crystal; symmetry; case; functional; remark; result; measured
Pb2SbVO6; Pmm2; -; GGA-PBE; -; formation energy -1.41 eV per atom; -
HgZnBr4; -; sheet, on the lattice of CdZnBr4; GGA-PBE; -; ionisation energy 6.62 eV; -
ordered Sr0.5Ba0.5RuO3; P4/mmm; (001) plane strained biaxially by -1%; MACE-MPA-0 (machine-learned potential); -; "ΔE vs. the undeformed cell 1.784 meV/atom; average in-plane stress (tensile positive) -2.235 GPa"; -
boron nitride; P63/mmc; -; rVV10; -; lowest zone-centre optic mode frequency (negative when imaginary) 36.09 1/cm; -
wurtzite cuprous chloride; -; uniaxial [1-100] strain of -1%; GFN1-xTB (tight binding); -; volume 20.9 Å3/atom; unstrained CuCl (P63mc): volume 21.25 Å³/atom (diffraction)
Pb3Ge2Te5; R-3m; -; PET-OMat-S (machine-learned potential); without LO-TO splitting; highest-frequency Γ mode without LO–TO splitting 155 1/cm; -
BaCaZr2O6; P4/mmm; -; RPBE; doubtful: it includes the strain energy of another functional's geometry; formation energy -3.03 eV per atom; -
FeB-type NiY; -; (100) plane strained biaxially by +0.75%; GGA-PBEsol; -; "D(E) averaged from about 0.2 eV below to about 0.2 eV above EF 0.750 states/eV per atom; ΔE vs. the undeformed cell 0.777 meV/atom; average in-plane stress (tensile positive) 0.808 GPa"; -
ordered Hf0.5Zr0.5SiO4; P422; -; GGA-PBE; -; "ρ 6.371 g/cm3; average nearest-neighbor distance 1.767 Å; a-axis lattice constant 5.105 Å; lattice constant c 4.539 Å; mean distance between the silicon site and the 4 closest atoms 1.678 Å"; -
scandium niobate; P21; in the YNbO4 lattice; GGA-PBEsol; -; "Voigt–Reuss–Hill shear modulus 62.12 GPa; Hill-averaged Young's modulus 155.5 GPa; Poisson's ratio (Voigt–Reuss–Hill average) 0.251; aggregate compressional wave velocity VP 6.277 km/s; transverse acoustic velocity vT in polycrystalline form 3.618 km/s"; -
Fe-Co-Au compound Fe2CoAu; P4/mmm; (110)-plane biaxial strain: -4.5%, cell clamped out of plane; EAM (force field); -; "ΔE vs. the undeformed cell 78.86 meV/atom; average in-plane stress (tensile positive) -25.87 GPa"; -
Ag2FBr; R-3m; -; LDA; -; theoretical bandgap 0.00 eV; -
TiMoCr2C2; P4mm; -; GGA-PBEsol; -; volume 10.6 Å3/atom; -
ordered SnZr0.5Ti0.5O3; Pmm2; -; GGA-PBEsol; without LO-TO splitting; highest-frequency Γ mode without LO–TO splitting 753 1/cm; -
2H-silicon carbide; -; from an initial WZ structure; PET-MAD-S 1.6 (machine-learned potential); -; relative energy vs. the P3m1 polymorph 9.78 meV/atom; -
V; Im-3m; -; LDA; -; volume 12.5 Å3/atom; volume 13.86 Å³/atom (diffraction)